Computed values

When C₃H₃F₃N₄ [P2₁/c] is calculated with r2SCAN+rVV10, the ΔHf is -0.61 eV atom⁻¹.
We ran DFT (r2SCAN) on ordered Zr₀.₅Ti₀.₅O₂ [P2/c] and found that its magnitude of e²qQ/h at the Ti site is 36.2 MHz and its maximum titanium nuclear quadrupole resonance (NQR) frequency is 7.68 MHz.
We ran DFT (r2SCAN) on CaScPd₂ [P4/mmm] and found that its real part of the dielectric function at 633 nm is -7.2 and its absorptive part ε2 of the complex permittivity for 633 nm light is 6.7.
We ran hybrid DFT (HSE06) on ErAgGe [P6̄2m] (remark: 4f levels left out) and found that its calculated electronic band gap is 0.00 eV. In experiments on it, the band gap is 0 eV (metallic, no gap).